Computed values

AM05 predicts that YZn2Ge (P4/mmm, no. 123) (+2.4% biaxial strain parallel to (001)) has a volume of 19 Å³/atom.
Measurements on PbF2 (Fm-3m) find a volume of 17.38 Å³/atom (diffraction). PBEsol predicts that β-PbF2 has a volume of 17 Å³/atom.
N12 gives TaCuGaAl (Pmmm, no. 47) a volume of 14 Å³/atom.
PBEsol predicts that GaAl2N3 (Immm, no. 71) (uniaxial strain ε = -1.6% along [010]) has a volume of 9 Å³/atom.
PET-MAD-S 1.6 (machine-learned potential) predicts that Ge5S2Se2Te (R3m, no. 160) has a volume of 24 Å³/atom.
PET-OMAD-S (machine-learned potential) gives TiVCSi (P-3m1) a volume of 12 Å³/atom.
HSE06 gives Cu5InTe (P4/mmm) a volume of 16 Å³/atom.
PBEsol predicts that Ba3Ti2S6 (I4/mmm, no. 139) (-1% biaxial strain parallel to (001)) has a volume of 24 Å³/atom.